K2Mo4O13 [P-1, No. 2] by r²SCAN → atomic volume 15.0 Å^3/atom; vs measured: volume 14.75 Å³/atom (diffraction)